Simulation summary

HfZrS4 (space group P2/m) was studied in r2SCAN+rVV10 (remark: doubtful), where its mean electron mass equals 0.58 m_e.
Pt3Al (space group Pm-3m) was studied in revPBE, where its density of states within about 0.2 eV of the Fermi level equals 0.657 states/eV per atom and its mean Fermi velocity equals 3.878 10⁵ m/s.
Within DFT-PBE, TaO2F (space group P4_2/mmc) (-3% biaxial strain in the (001) plane) is found to have an energy relative to the unstrained cell of 46.95 meV/atom and a mean in-plane stress, positive in tension of -17.22 GPa.
An isolated sheet of ZrSnSSe3 (+3.6% uniaxial strain along a shortest lattice vector) was studied in rSCAN, where its theoretical band gap equals 0.00 eV.
Experimentally, K3NaCr2O8 (P-3m1) has a volume of 15.97 Å³/atom (diffraction). K3NaCr2O8 (space group P-3m1) was studied in PET-OMAD-S (machine-learned potential), where its volume equals 15.7 Å³/atom.
Ge2Bi2Se2Te3 (space group Cm) was studied in MACE-MPA-0 (machine-learned potential) (remark: without LO-TO splitting), where its top optical phonon equals 162 cm-1.
Cs2CaV4O12 (space group P4/mmm) was studied in PBE+U, where its volume equals 18.6 Å³/atom.
In experiments on HfO2 (phase not stated), the formation enthalpy is -271.1 kcal/mol (298 K). Within DFT-PBEsol, cubic HfO2 (space group Fm-3m) is found to have an energy of formation of -3.56 eV/atom.
Within DFT-PBE, NaTlI2 (space group P4/mmm) is found to have a hole mass (harmonic mean over directions) of 0.658 m_e.
Within DFT-PBE, CdZnTe2 (space group P3m1) (-0.8% biaxial strain in the (0001) plane) is found to have a volume of 32.4 Å³/atom.
Within PBE+D3(BJ), In6TeSSe4 (space group Cm) (-1.2% biaxial strain in the (001) plane) is found to have an energy relative to the unstrained cell of 1.485 meV/atom and a mean in-plane stress, positive in tension of -0.765 GPa.
Within PBEsol0, Cd2Ti2P3Cl3 (space group C2/m) (at 6 GPa) is found to have a theoretical band gap of 1.20 eV.
Li4BN2Cl (space group P4/mmm) was studied in PET-MAD-S 1.6 (machine-learned potential), where its volume equals 17.3 Å³/atom.
An isolated sheet of Mo4Se7S (-1% biaxial strain in its plane) was studied in HSE06@PBE (remark: doubtful), where its ionization energy equals 5.34 eV.
Measurements on La2O3 (P-3m1) find a highest zone-centre phonon of 408 cm⁻¹ (single crystal, Raman spectroscopy). A-type La2O3 was studied in DFT-PBEsol (remark: without LO-TO splitting), where its top optical phonon equals 439 cm-1.
Within PBE+D3(BJ), In3GaTeSe3 (space group P3m1) (remark: doubtful: the gap is so narrow that the bands may be inverted) is found to have a mean electron mass of 0.06 m_e.